Calculated properties

1. NbV2W2 in R-3m: DFT (r2SCAN) plasma frequency 5.53 eV, rms Fermi velocity 3.99 ×10⁵ m/s, resistivity times mean free path 7.35 ×10⁻¹⁶ Ω m², lowest plasma frequency 5.44 eV, highest plasma frequency 5.57 eV, resistivity times mean free path along best axis 7.22 ×10⁻¹⁶ Ω m²
2. CuAu8In2 in C2/m: DFT (r2SCAN) plasma frequency 6.99 eV, rms Fermi velocity 11.2 ×10⁵ m/s, resistivity times mean free path 11.9 ×10⁻¹⁶ Ω m², lowest plasma frequency 6.34 eV, highest plasma frequency 7.80 eV, resistivity times mean free path along best axis 9.77 ×10⁻¹⁶ Ω m²
3. Sc2IrPd3Sn4 in P-4m2: DFT (r2SCAN) plasma frequency 3.61 eV, rms Fermi velocity 4.00 ×10⁵ m/s, resistivity times mean free path 17.6 ×10⁻¹⁶ Ω m², lowest plasma frequency 3.18 eV, highest plasma frequency 3.81 eV, resistivity times mean free path along best axis 15.9 ×10⁻¹⁶ Ω m²
4. PdAgZn4 in Cmmm: DFT (r2SCAN) plasma frequency 8.18 eV, rms Fermi velocity 12.7 ×10⁵ m/s, resistivity times mean free path 9.41 ×10⁻¹⁶ Ω m², lowest plasma frequency 7.03 eV, highest plasma frequency 8.70 eV, resistivity times mean free path along best axis 8.33 ×10⁻¹⁶ Ω m²
5. Cu3Mn3Te2O16 in Cm: r2SCAN+U plasma frequency 0.87 eV, rms Fermi velocity 1.52 ×10⁵ m/s, resistivity times mean free path 104 ×10⁻¹⁶ Ω m², lowest plasma frequency 0.28 eV, highest plasma frequency 1.37 eV, resistivity times mean free path along best axis 45.3 ×10⁻¹⁶ Ω m²
6. α-Co in P63/mmc: DFT (r2SCAN) plasma frequency 7.21 eV, rms Fermi velocity 5.17 ×10⁵ m/s, resistivity times mean free path 6.29 ×10⁻¹⁶ Ω m², lowest plasma frequency 6.91 eV, highest plasma frequency 7.78 eV, resistivity times mean free path along best axis 4.79 ×10⁻¹⁶ Ω m²; vs measured: plasma energy = 3.97 eV (Drude fit by eye to infrared optical constants); Co (P63/mmc): product of resistivity and mean free path = 12.2 10⁻¹⁶ Ω m² (film, by Fuchs' model, Fuchs-Sondheimer fit of resistivity against thickness)
7. MoRh3Ga2 in P4/mmm: DFT (r2SCAN) plasma frequency 4.64 eV, rms Fermi velocity 4.72 ×10⁵ m/s, resistivity times mean free path 13.9 ×10⁻¹⁶ Ω m², lowest plasma frequency 4.22 eV, highest plasma frequency 4.83 eV, resistivity times mean free path along best axis 13.3 ×10⁻¹⁶ Ω m²
8. La4Zn3Si in P4/mmm: DFT (r2SCAN) plasma frequency 2.61 eV, rms Fermi velocity 2.73 ×10⁵ m/s, resistivity times mean free path 22.3 ×10⁻¹⁶ Ω m², lowest plasma frequency 2.35 eV, highest plasma frequency 2.73 eV, resistivity times mean free path along best axis 20.2 ×10⁻¹⁶ Ω m²